First-principles data

| crystal | symmetry | system | method | result | experiment |
|---|---|---|---|---|---|
| nevskite (BiSe) | P-3m1, #164 | - | PBE+D3(BJ) | unit cell dimension a 4.213 angstrom; lattice parameter c 22.65 angstrom | a = 5.99 Å (298 K) |
| rhombohedral ScInGa2O6 | R3, #146 | Sn(Ga) (site 2 of 2), 25% Sn | DFT (PBE) | unit cell dimension a 5.366 angstrom; lattice parameter c 14.29 angstrom; avg. dopant–NN distance (6 neighbors) 2.216 angstrom; relative change in volume per atom 4.675 % | - |
| RbCd4As3 | R-3m | - | DFT (PBEsol) | unit cell dimension a 4.469 angstrom; lattice parameter c 36.69 angstrom; crystal density 5.967 g/cm^3; mean NN distance 2.771 angstrom; shortest interatomic distance 2.639 angstrom | a = 4.475, c = 36.946 Å (200 K, diffraction) |
| hexagonal CsCoCl3 | P63/mmc, #194 | Ga(Co), 1 in 6 | DFT (PBE) | unit cell dimension a 7.417 angstrom; lattice parameter c 5.963 angstrom; avg. dopant–NN distance (6 neighbors) 2.394 angstrom; relative change in volume per atom 1.037 % | - |